Crystal & Symmetry & Case & Method & Remark & Result & observed \\
\hline
HfZrNi$_{2}$Si$_{2}$Ge$_{2}$ & No. 6 & 2 + 2 superlattice & HSE12 & - & theoretical band gap E$_{g}$ 0.00 eV & - \\
FeCoRuGe & No. 166 & 2 + 2 superlattice & BLYP & - & net magnetization 1.16 μ_B/atom & FeCoRuGe (F-43m): saturation moment per atom 1.25 μB (5 K, isothermal magnetisation) \\
Co$_{5}$Pd & No. 187 & - & DFT (PBEsol) & - & theoretical band gap E$_{g}$ 0.00 eV & - \\
Sc$_{6}$In$_{2}$CN & No. 123 & 2 + 2 superlattice & DFT (r2SCAN) & - & theoretical band gap E$_{g}$ 0.00 eV & - \\
ordered YZn$_{0.5}$Mg$_{0.5}$ & No. 123 & - & PET-OMAD-S (machine-learned potential) & - & modulus of rigidity (Hill average) 26.39 GPa; Young's modulus E in the Hill approximation 67.14 GPa; stiffness matrix element C11 70.93 GPa; stiffness matrix element C12 39.89 GPa; stiffness matrix element C13 40.66 GPa; stiffness matrix element C33 59.12 GPa & - \\
HgAsP & No. 160 & - & WC & doubtful: it includes the strain energy of another functional's geometry & formation enthalpy 0.15 eV per atom & - \\
CoAgPtNiAl$_{4}$ & No. 47 & 1 + 1 superlattice & optB88-vdW & - & net magnetization 0.04 μ_B/atom & - \\
TaRhCuNi$_{3}$ & No. 160 & - & OFR2 & doubtful: it includes the strain energy of another functional's geometry & formation enthalpy -0.25 eV per atom & - \\
Gd4BiSbO4 & P4/mmm & 1 + 1 superlattice & SOGGA & - & density of electronic states g(E) within roughly 0.4 eV on either side of the Fermi level 0.145 states/eV per atom; DOS spin polarization near E$_{F}$ -8.26 %; largest single-site spin moment (m$_{max}$) 6.774 μB & - \\
Ta$_{2}$WFe & No. 123 & - & DFT (LDA) & - & K$_{u}$ 1.187 MJ/m³; element-resolved orbital moment for the most magnetic element 0.055 μB; ν$_{H}$ 0.357; longitudinal sound velocity v$_{l}$ (polycrystalline) 4.721 km s⁻¹; polycrystalline shear wave velocity 2.227 km s⁻¹; Debye temperature derived from elastic moduli 303.3 K & - \\
IrRh2Ga3 & P4/mmm & - & DFT (PBEsol) & - & K$_{0}$ 222 GPa & - \\
Zr4Ta2BiSb & P4/mmm & 1 + 1 superlattice & WC & - & density of electronic states g(E) within roughly 0.4 eV on either side of the Fermi level 0.716 states/eV per atom & - \\
ScNiZn & No. 74 & - & DFT (PBEsol) & - & formation enthalpy -0.44 eV per atom & - \\
AlGaSe$_{3}$ & No. 25 & 1 + 1 superlattice & r2SCAN+D4 & - & cell volume per atom 24.8 Å^3/atom & - \\
IrRhGe$_{2}$ & No. 26 & 1 + 1 superlattice & DFT (PBEsol) & - & density of electronic states g(E) within roughly 0.4 eV on either side of the Fermi level 0.485 states/eV per atom; Γ-point frequency of the computational cell's topmost phonon branch 265.3 cm^-1 & - \\
Ti$_{4}$CrMoCo$_{2}$ & No. 51 & 2 + 2 superlattice & DFT (PBEsol) & - & density of electronic states g(E) within roughly 0.4 eV on either side of the Fermi level 0.978 states/eV per atom; DOS spin polarization near E$_{F}$ -3.15 %; largest single-site spin moment (m$_{max}$) 0.347 μB & - \\
MnCdSe$_{2}$ & No. 164 & 1 + 1 superlattice & MACE-MPA-0 (machine-learned potential) & - & formation enthalpy -0.43 eV per atom & - \\
BaLa$_{2}$O$_{2}$ & No. 139 & - & SCAN & - & density of electronic states g(E) within roughly 0.4 eV on either side of the Fermi level 0.905 states/eV per atom & - \\
BaCa$_{2}$Zn$_{2}$CdIn & No. 160 & 1 + 1 superlattice & PET-MAD-S 1.6 (machine-learned potential) & - & K$_{0}$ 30 GPa & - \\
BaSrOTe & P4/nmm & 1 + 1 superlattice & DFT (r2SCAN) & - & formation enthalpy -2.52 eV per atom & - \\
Pt2TeSeS2 & P3m1 & 1/1 superlattice & r2SCAN+D3(BJ) & - & cell volume per atom 20.2 Å^3/atom & - \\
TiNbPd$_{4}$Al$_{2}$ & No. 187 & 1 + 1 superlattice & DFT (r2SCAN) & - & calculated density 8.075 g/cc; average nearest-neighbor distance 2.597 angstrom; cell parameter a 4.225 angstrom; c-axis length 8.253 angstrom; average distance between Nb and its 8 nearest neighbours 2.785 angstrom; average distance between Ti and its 8 nearest neighbours 2.785 angstrom & - \\
MnFe2Si & P4/mmm & - & DFT (PBEsol) & - & net magnetization 1.36 μ_B/atom & MnFe2Si (Fm-3m): saturation moment per atom 0.65 μB (magnetization) \\
TlInSn2Bi2 & Pm & 1 + 1 superlattice & WC & doubtful & density of electronic states g(E) within roughly 0.4 eV on either side of the Fermi level 0.477 states/eV per atom & - \\
LaYOs$_{4}$ & No. 51 & 2 + 2 superlattice & DFT (r2SCAN) & - & formation enthalpy -0.16 eV per atom & - \\
Sc$_{4}$Au$_{2}$TlCd & No. 123 & 2 + 2 superlattice & r2SCAN+SOC & - & density of electronic states g(E) within roughly 0.4 eV on either side of the Fermi level 0.759 states/eV per atom & - \\
BaCaZn$_{2}$Bi$_{2}$H$_{2}$ & No. 6 & 1 + 1 superlattice & DFT (r2SCAN) & - & cell volume per atom 22.8 Å^3/atom & - \\
MgLa$_{2}$CoCd & No. 123 & - & mBEEF & - & cell volume per atom 26.8 Å^3/atom & - \\
CsScTe$_{2}$ & No. 166 & - & hybrid DFT (HSE06) & - & formation enthalpy -1.45 eV per atom & - \\
gadolinium(III) hydride (GdH$_{3}$) & No. 194 & - & MACE-MPA-0 (machine-learned potential) & - & cell volume per atom 9.9 Å^3/atom & GdH3 (P-3c1): volume 10.13 Å³/atom (diffraction) \\
ordered Ba$_{0.5}$Sr$_{0.5}$Sb$_{2}$ & No. 2 & 2 + 2 superlattice & DFT (LDA) & - & density of electronic states g(E) within roughly 0.4 eV on either side of the Fermi level 0.236 states/eV per atom & - \\
In$_{3}$GaSe$_{2}$S$_{2}$ & No. 6 & - & PBEsol+D3(BJ) & doubtful: it includes the strain energy of another functional's geometry & formation enthalpy -0.60 eV per atom & - \\